DFT results

HSE06 hybrid DFT gives a (110) thin film of Ta₅W₄Ru (thickness ≈ 9 Å) a density of states within about 0.2 eV of the Fermi level of 0.619 states/eV per atom. r2SCAN+D3(BJ)-ATM gives a sheet of InGaSSe in P3m1 (4 layers) (remark: doubtful) an ionization potential of 5.7 eV. MACE-MPA-0 (machine-learned potential) predicts that Al₂Ge₂O₇ in #15 has a volume of 12 Å³/atom. In experiments on it, the volume is 11.39 Å³/atom (diffraction). PET-OMAD-S+D3(BJ) (machine-learned potential) predicts that a neutral gold antisite on the sulfur site (3-fold site) in BaScAuS₃ in #63 (relative to the pure elements, supercell of 36 atoms) has a formation energy of 3.0 eV. DFT-LDA gives the TaWSi₄ (101) surface in #123 (12.0 Å thick film) a density of states within about 0.2 eV of the Fermi level of 0.443 states/eV per atom. GGA-PBEsol gives the marcasite-type OsTe₂ (100) surface (5.3 Å thick film) a surface energy of 1.8 J/m2. r2SCAN meta-GGA gives the (010) surface of Zr2CoSi in Pmc21 (10.6 Å film) a surface energy of 2.1 J/m2. GGA-PBEsol predicts that the Cd₃S₂Se (010) surface in #9 (3.6 Å thick film) has an electron affinity of 3.8 eV. GGA-PBEsol predicts that the WPtAu (001) surface in #129 (12.3 Å thick film) (remark: doubtful) has a work function of 5.2 eV. HISS gives the SrZnO₂ (100) surface in #33 (9.4 Å thick film) an electron affinity of 1.0 eV. HSE06 hybrid DFT predicts that a zirconium-for-tungsten substitution (next to 8 W) in V₃W₅ in #229 (1-in-20 replacement) has a density of states within about 0.4 eV of the Fermi level of 0.607 states/eV per atom. GGA-PBEsol gives a neutral boron interstitial in Ti₃MoSi₄ in #36 (32 atoms per supercell) a density of states within about 0.4 eV of the Fermi level of 0.562 states/eV per atom. r2SCAN+rVV10 gives an arsenic-for-sulfur substitution (next to 2 Al) in AcAlS₃ in #12 (1-in-18 replacement) a net spin moment of the cell of 1 μB and a largest spin moment on one atom of 0.337 μB. HSE06 hybrid DFT gives CaSn4Se6 in Cmm2 a calculated band gap of 0.0 eV. DFT-LDA predicts that the (100) surface of HfPd2Si2 in I4/mmm (7.8 Å film) has a density of states within about 0.2 eV of the Fermi level of 0.662 states/eV per atom. r2SCAN meta-GGA gives Si in #17 a lattice constant a of 5.422 Å, a lattice constant b of 12.96 Å and a lattice constant c of 5.316 Å. HSE06 hybrid DFT gives Ag substituting for Al in wurtzite AlN in P63mc (1 in 36) (remark: doubtful: the run may have ended in a false, metastable or unconverged electronic or spin state) a calculated widest gap near the Fermi level of 3.366 eV and a calculated gap between filled and empty levels of 0.000 eV. When undoped AlN (wurtzite, P63mc) is measured, the band gap is 6.1 eV (0 K). MACE-MPA-0 (machine-learned potential) gives a neutral Ge interstitial in LaGeI in P-3m1 (24-atom cell, from the pure elements) (remark: doubtful: it includes the strain energy of another functional's geometry) a formation energy of 2.5 eV. DFT-LDA gives a (10-10) film of SrPt2CuSi2 (about 11 Å thick (on the ordered crystal's own axes), with Pd for the outermost Pt) (remark: doubtful) a density of states within about 0.2 eV of the Fermi level of 0.360 states/eV per atom. r2SCAN meta-GGA predicts that Ti₃VC₂ in #194 has a lattice constant a of 3.002 Å and a lattice constant c of 18.97 Å. BLYP predicts that a neutral carbon antisite on the silicon site (3-fold site) in ordered Ge₀.₂Si₀.₈C in #5 (40 atoms per supercell) has a calculated widest gap near the Fermi level of 1.062 eV and a calculated gap between filled and empty levels of 1.062 eV. GGA-PBEsol predicts that the Ta₁₀Nb₃ (010) surface in #2 (10.8 Å thick film) has a surface energy of 2.9 J/m2. rev-vdW-DF2 gives a neutral missing palladium atom in Pd₂AuBi₄ in #166 (relative to the pure elements, supercell of 28 atoms) (remark: doubtful: it includes the strain energy of another functional's geometry) a formation energy of 0.7 eV. HSEsol gives the (100) surface of Ce2Pd2Pb in P4/mbm (11.7 Å film) (remark: doubtful: it includes the strain energy of another functional's geometry) a surface energy of 1.4 J/m2.